Co6C13O12S2 (Cc): calculated and measured properties

Volume: calculated: r2SCAN+rVV10 15.08 Å³/atom | measured: 16.59 Å³/atom (diffraction)